First-principles data

According to DFT (PBEsol), ZnNiY2C (P4/mmm) has a V/N of 17.6 Å3/atom.

According to hybrid DFT (HSE06), RhCo4 (I4/m) (+2% biaxial strain in the (001) plane) has a V/N of 12.3 Å3/atom.

According to DFT-LDA, PbSnGe2CSi3 (Pm) has a V/N of 20.8 Å3/atom.

Experiment gives unstrained GaFe3 (Pm-3m) a volume of 12.67 Å³/atom (diffraction). According to PET-OMat-S (machine-learned potential), L12 GaFe3 (+1% biaxial strain in the (001) plane) has a V/N of 12.3 Å3/atom.

According to MACE-MPA-0 (machine-learned potential), CuAuPd2 (P4/mmm) has a V/N of 15.3 Å3/atom.

According to DFT (r2SCAN), wolframite-type TaScO4 (P2/c) (+0.75% biaxial strain in the (010) plane) has a V/N of 11.7 Å3/atom.

In the lab, BAs (F-43m) at ambient pressure shows a volume of 13.63 Å³/atom (diffraction). At the DFT (r2SCAN) level, wurtzite BAs (P6_3mc) (at 8 GPa) shows a V/N of 13.0 Å3/atom.

According to DFT (r2SCAN), In4TaHf (P4/mmm) has a V/N of 22.3 Å3/atom.

According to DFT (PBEsol), Rh2SrP2 (P3_221) has a V/N of 18.0 Å3/atom.

According to PET-OMAD-S (machine-learned potential), Mo4W5 (I4/mmm) (-1% biaxial strain in the (100) plane) has a V/N of 15.4 Å3/atom.

At the SG4 level, ZrRuRhZn (Pmmm) shows a V/N of 14.9 Å3/atom.

Experimentally, Ag (P63/mmc) has a volume of 17.81 Å³/atom (diffraction). According to SCC-DFTB (tight binding), hcp Ag (P63/mmc) has a V/N of 19.3 Å3/atom.

Experimentally, unstrained NaCl (Fm-3m) has a volume of 22.43 Å³/atom (298 K, diffraction). At the rSCAN level, B1 NaCl (+0.8% biaxial strain in the (110) plane) shows a V/N of 21.7 Å3/atom.

At the PET-OMAD-S (machine-learned potential) level, BiNa2Cs (Pmmn) (at 3 GPa) shows a V/N of 29.2 Å3/atom.

According to DFT (r2SCAN), AuZn2Y2Ca (I4mm) has a V/N of 23.2 Å3/atom.

According to PET-OMat-S (machine-learned potential), Au4YMg (F-43m) has a V/N of 20.3 Å3/atom.

According to PET-OMAD-S (machine-learned potential), TlNaS2 (P-6m2) has a V/N of 25.8 Å3/atom.

According to DFT (PBEsol), Si3C (P-4m2) has a V/N of 14.5 Å3/atom.

According to DFT (PBEsol), AgTaNbMo3 (Cmm2) has a V/N of 16.2 Å3/atom.

At the MACE-MPA-0 (machine-learned potential) level, Hf5Hg (P4/mmm) shows a V/N of 22.0 Å3/atom.

At the DFT (r2SCAN) level, Nb3Ti (P4/nmm) shows a V/N of 17.8 Å3/atom.

When unstrained Sn2Co (I4/mcm) is measured, the volume is 18.42 Å³/atom (diffraction). According to hybrid DFT (HSE06), Sn2Co (Fm-3m) (+0.5% biaxial strain in the (001) plane) has a V/N of 19.1 Å3/atom.

At the SevenNet-0 (machine-learned potential) level, Au2RuAg (I-4m2) (remark: doubtful: it relaxed to a cell whose proportions differ from the given one's by over 8%) shows a V/N of 17.3 Å3/atom.

At the DFT (r2SCAN) level, RbHgF (P4/nmm) shows a V/N of 26.6 Å3/atom.